Formula	Symmetry	Case	Method	Remark	Result	expt.
HfSnO$_{4}$	P2/c, no. 13	-3.6% (010) biaxial strain, out-of-plane dimension fixed	DFT-PBE	-	avg. NN distance r$_{NN}$ 2.018 Å; smallest first-neighbour distance of hafnium 2.016 Å; longest Hf–X distance (X = first-shell neighbor) 2.093 Å	-
tetragonal PbO	-	under biaxial strain of -0.5% in the (001) plane	rev-vdW-DF2	-	unit cell dimension a 4.012 Å; lattice constant c 5.080 Å; theoretical density 9.063 g cm⁻³; avg. NN distance r$_{NN}$ 2.337 Å; smallest first-neighbour distance of oxygen 2.337 Å; longest O–X distance (X = first-shell neighbor) 2.337 Å	unstrained PbO (litharge, tetragonal, P4/nmm): density 9.14 g/cm³ (specific gravity); unstrained PbO (tetragonal, P4/nmm): a = 3.976, c = 5.023 Å
beta-Si3N4	P63/m	started as P63/m	DFT-PBE	-	ε(0) 8.1	static permittivity 7.9 (ceramic, hot-pressed, at 10 GHz)
HfZr2O6	P-3m1	at 2 GPa	GLLB-SC	-	m$_{h}$* (harmonic average over directions) 0.834 m₀	-
ordered Hg$_{0.5}$Zn$_{0.5}$S	Cm, no. 8	under biaxial strain of +1.6% in the (001) plane	DFT-r2SCAN	-	unit cell dimension a 13.48 Å; cell length b 4.028 Å; lattice constant c 11.20 Å; theoretical density 5.992 g cm⁻³; avg. NN distance r$_{NN}$ 2.399 Å; smallest first-neighbour distance of mercury 2.550 Å	-
MoW2Se9	Cmmm	-	LAK	-	DOS near E$_{F}$ (about ±0.4 eV) 0.693 states/eV per atom	-
Mg$_{10}$TlGa	C2, no. 5	-	PBE+D3(BJ)	doubtful: it includes the strain energy of another functional's geometry	formation enthalpy -0.02 eV/atom	-
TiSiC$_{2}$	P3m1, no. 156	-	PBEsol0	-	calculated min. direct gap 2.145 eV	-
AsBrZn2	R3m	+2.25% uniaxial strain parallel to [11-20]	DFT (LDA)	-	lowest ω$_{opt}$(Γ) (< 0 if imaginary) 39.34 cm⁻¹	-
ordered ZnGa$_{1.5}$Al$_{0.5}$O$_{4}$	R$\bar{3}$m, no. 166	under biaxial strain of +0.75% in the (0001) plane	DFT-PBEsol	-	E$_{strained}$ − E$_{unstrained}$ 1.245 meV atom⁻¹; average in-plane normal stress (+ tensile, − compressive) 2.877 GPa	-
Zr$_{2}$Nb$_{3}$C$_{2}$N$_{3}$	R3m, no. 160	at 6 GPa	DFT-r2SCAN	-	volumetric strain -2.042 %	-
MoTeSe	-	two-dimensional structure	DFT-HSE06	doubtful	valence band maximum below the vacuum level 5.19 eV	-
ordered In$_{0.75}$Al$_{0.25}$Sb	R3m, no. 160	-	DFT-PBEsol	-	formation enthalpy -0.07 eV/atom	-
NiV$_{2}$	Fm$\bar{3}$m, no. 225	-	RPBE	-	formation enthalpy 0.49 eV/atom	-
ordered GeZr$_{0.5}$Ti$_{0.5}$O$_{3}$	Pmm2, no. 25	-	DFT-PBE	-	V/N 14.0 A^3/atom	-
ordered Hf$_{0.5}$Zr$_{0.5}$GeO$_{4}$	Pm, no. 6	-	DFT-r2SCAN	-	V/N 11.4 A^3/atom	-
WMo$_{2}$S$_{4}$Se$_{2}$	P3m1, no. 156	+2.25% [1$\bar{1}$00] uniaxial strain, lateral dimensions fixed	DFT-PBE	-	m$_{h}$* (harmonic average over directions) 0.870 m₀	-
CuAu-ordered Ga2PAs	P-4m2	-	GFN1-xTB (tight binding)	-	V/N 23.2 A^3/atom	-
ordered Hf$_{0.5}$Zr$_{0.5}$Se$_{2}$	Pmmn, no. 59	-	DFT-PBEsol	-	calculated E$_{g}$ 0.20 eV	-
TaAsO$_{5}$	Pnma, no. 62	shear strain of +3.6% between the [100] and [001] directions	HSE06@PBE	-	calculated min. direct gap 4.909 eV	-
MgCd$_{2}$S$_{3}$	P6$_{3}$mc, no. 186	at 1.5 GPa	HSE06@PBE	-	calculated min. direct gap 2.636 eV	-
In8Te2Se3S3	Cm	-	PET-OMat-S+D3(BJ) (machine-learned potential)	-	formation enthalpy -0.46 eV/atom	-
Sn4S5Se3	Cm	+1.5% uniaxial strain along [010]	PET-OMAD-S+D3(BJ) (machine-learned potential)	-	V/N 22.1 A^3/atom	-
Sr$_{3}$TeO$_{6}$	R$\bar{3}$, no. 148	-	CHGNet 0.3.0 (machine-learned potential)	-	lowest ω$_{opt}$(Γ) (< 0 if imaginary) 75.28 cm⁻¹	-
Mn$_{2}$FeCo	Immm, no. 71	under biaxial strain of +2.4% in the (001) plane	MEAM (force field)	-	E$_{strained}$ − E$_{unstrained}$ 11.94 meV atom⁻¹; average in-plane normal stress (+ tensile, − compressive) 6.413 GPa	-
Na3AsS4	P-43m	-	SevenNet-l3i5 (machine-learned potential)	-	formation enthalpy -0.74 eV/atom	-
cubic SrTiO3	Pm-3m	-	mBJ	-	calculated min. direct gap 3.260 eV	smallest direct gap 3.75 eV (perovskite, ellipsometry)
WSeTe	P63mc	-1.5% biaxial strain in the (0001) plane	PBE+D3(BJ)	-	E$_{strained}$ − E$_{unstrained}$ 6.193 meV atom⁻¹; average in-plane normal stress (+ tensile, − compressive) -3.100 GPa	-
zinc-blende GaSb	-	+3% [110] uniaxial strain, lateral dimensions fixed	MACE-MPA-0 (machine-learned potential)	-	lowest ω$_{opt}$(Γ) (< 0 if imaginary) 189.3 cm⁻¹	-
ordered NaTa$_{0.5}$Nb$_{0.5}$O$_{3}$	P4/mmm, no. 123	+3.6% strain applied along the [110] axis	HSE06@PBE	-	calculated min. direct gap 3.932 eV	-
Ti$_{2}$PSn	P6$_{3}$/mmc, no. 194	using the Ti$_{2}$BSn cell parameters	DFT-PBE	-	DOS near E$_{F}$ (about ±0.2 eV) 0.636 states/eV per atom	-
cubic TiS$_{2}$	-	-	GFN1-xTB (tight binding)	-	bulk modulus B$_{0}$ 30 GPa	TiS2 (P-3m1): bulk modulus 45.9 GPa (by x-ray diffraction under pressure)